DFT (r2SCAN) predicts that cubic Ir7Sc4Si6 [Im-3m, cubic] has a mean linear CTE at 300 K of 7.7 ×10⁻⁶ K⁻¹, an average linear CTE (300–1000 K) of 8.3 ×10⁻⁶ K⁻¹, an α_L (full QHA, 300 K) of 8.1 ×10⁻⁶ K⁻¹, a mode-averaged Grüneisen parameter ⟨γ⟩ at T = 300 K of 1.88, a thermal pressure coefficient at 300 K of 4.6 MPa/K and a ΔV_ZP/V_static of 0.38 % of volume. r2SCAN+rVV10 gives monoclinic vanadium ditelluride [C2/m, monoclinic] a mean linear CTE at 300 K of 15.5 ×10⁻⁶ K⁻¹, an electronic contribution to the thermal expansion coefficient of 0.1 ×10⁻⁶ K⁻¹, a mode-averaged Grüneisen parameter ⟨γ⟩ at T = 300 K of 0.94, a thermal pressure coefficient at 300 K of 1.5 MPa/K, a ΔV_ZP/V_static of 0.43 % of volume and a mean atomic volume V_at (T = 300 K) of 26.27 Å3/atom. Experimentally, it has a volume of 24.47 Å³/atom (diffraction). DFT (r2SCAN) predicts that tetragonal calcium diazenide [I4/mmm, tetragonal] has a mean linear CTE at 300 K of 19.6 ×10⁻⁶ K⁻¹, an α_L (full QHA, 300 K) of 22.0 ×10⁻⁶ K⁻¹, an electronic contribution to the thermal expansion coefficient of -0.3 ×10⁻⁶ K⁻¹, a mode-averaged Grüneisen parameter ⟨γ⟩ at T = 300 K of 1.81, a thermal pressure coefficient at 300 K of 4.6 MPa/K and a ΔV_ZP/V_static of 1.21 % of volume. DFT (r2SCAN) gives famatinite (Cu3S4Sb) a mean linear CTE at 300 K of 11.7 ×10⁻⁶ K⁻¹, an average linear CTE (300–1000 K) of 13.0 ×10⁻⁶ K⁻¹, an α_L (full QHA, 300 K) of 12.5 ×10⁻⁶ K⁻¹, an electronic contribution to the thermal expansion coefficient of 0.3 ×10⁻⁶ K⁻¹, a mode-averaged Grüneisen parameter ⟨γ⟩ at T = 300 K of 1.32 and a thermal pressure coefficient at 300 K of 2.6 MPa/K. r2SCAN+rVV10 predicts that rhombohedral Al2MgSe4 [R-3m, rhombohedral] has a mean linear CTE at 300 K of 8.7 ×10⁻⁶ K⁻¹, an average linear CTE (300–1000 K) of 9.4 ×10⁻⁶ K⁻¹, an α_L (full QHA, 300 K) of 9.3 ×10⁻⁶ K⁻¹, a mode-averaged Grüneisen parameter ⟨γ⟩ at T = 300 K of 0.54, a thermal pressure coefficient at 300 K of 0.84 MPa/K and a ΔV_ZP/V_static of 0.45 % of volume. DFT (r2SCAN) predicts that CrSi [P213] has a mean linear CTE at 300 K of 9.4 ×10⁻⁶ K⁻¹, an average linear CTE (300–1000 K) of 10.3 ×10⁻⁶ K⁻¹, an α_L (full QHA, 300 K) of 9.8 ×10⁻⁶ K⁻¹, an electronic contribution to the thermal expansion coefficient of -0.2 ×10⁻⁶ K⁻¹, a mode-averaged Grüneisen parameter ⟨γ⟩ at T = 300 K of 1.47 and a thermal pressure coefficient at 300 K of 4.3 MPa/K. Measurements on it find a linear thermal expansion coefficient of 11.3 10⁻⁶/K (293 to 1043 K). DFT (r2SCAN) gives Sc2Al [P63/mmc] a mean linear CTE at 300 K of 10.7 ×10⁻⁶ K⁻¹, an average linear CTE (300–1000 K) of 11.3 ×10⁻⁶ K⁻¹, an α_L (full QHA, 300 K) of 11.1 ×10⁻⁶ K⁻¹, a mode-averaged Grüneisen parameter ⟨γ⟩ at T = 300 K of 1.25, a thermal pressure coefficient at 300 K of 2.3 MPa/K and a ΔV_ZP/V_static of 0.48 % of volume. DFT (r2SCAN) gives rock-salt zirconium nitride a mean linear CTE at 300 K of 6.7 ×10⁻⁶ K⁻¹, an average linear CTE (300–1000 K) of 7.9 ×10⁻⁶ K⁻¹, an α_L (full QHA, 300 K) of 6.9 ×10⁻⁶ K⁻¹, a mode-averaged Grüneisen parameter ⟨γ⟩ at T = 300 K of 1.87, a thermal pressure coefficient at 300 K of 5.2 MPa/K and a ΔV_ZP/V_static of 0.59 % of volume. In the lab, it shows a linear thermal expansion coefficient of 7.24 10⁻⁶/K (293 to 1373 K, 4.4% porosity). DFT (r2SCAN) gives FeB-type lanthanum monosilicide a mean linear CTE at 300 K of 9.9 ×10⁻⁶ K⁻¹, an average linear CTE (300–1000 K) of 10.5 ×10⁻⁶ K⁻¹, an α_L (full QHA, 300 K) of 10.3 ×10⁻⁶ K⁻¹, an electronic contribution to the thermal expansion coefficient of 0.1 ×10⁻⁶ K⁻¹, a mode-averaged Grüneisen parameter ⟨γ⟩ at T = 300 K of 1.34 and a thermal pressure coefficient at 300 K of 2.0 MPa/K. In the lab, it shows a linear thermal expansion coefficient of 8.3 10⁻⁶/K (293 to 793 K). DFT (r2SCAN) predicts that hexagonal InLa3NiS7 [P63, hexagonal] has a mean linear CTE at 300 K of 9.2 ×10⁻⁶ K⁻¹, an average linear CTE (300–1000 K) of 9.8 ×10⁻⁶ K⁻¹, an α_L (full QHA, 300 K) of 9.5 ×10⁻⁶ K⁻¹, a mode-averaged Grüneisen parameter ⟨γ⟩ at T = 300 K of 0.94, a thermal pressure coefficient at 300 K of 1.5 MPa/K and a ΔV_ZP/V_static of 0.43 % of volume. DFT (r2SCAN) gives rhombohedral B6Co12Y [R-3m, rhombohedral] a mean linear CTE at 300 K of 9.2 ×10⁻⁶ K⁻¹, an average linear CTE (300–1000 K) of 10.7 ×10⁻⁶ K⁻¹, an α_L (full QHA, 300 K) of 9.7 ×10⁻⁶ K⁻¹, an electronic contribution to the thermal expansion coefficient of 0.2 ×10⁻⁶ K⁻¹, a mode-averaged Grüneisen parameter ⟨γ⟩ at T = 300 K of 1.69 and a thermal pressure coefficient at 300 K of 5.9 MPa/K. r2SCAN+rVV10 predicts that Al4SbAs3 [P-43m] has a mean linear CTE at 300 K of 4.5 ×10⁻⁶ K⁻¹, an average linear CTE (300–1000 K) of 5.3 ×10⁻⁶ K⁻¹, an α_L (full QHA, 300 K) of 4.6 ×10⁻⁶ K⁻¹, a mode-averaged Grüneisen parameter ⟨γ⟩ at T = 300 K of 0.63, a thermal pressure coefficient at 300 K of 0.95 MPa/K and a ΔV_ZP/V_static of 0.42 % of volume.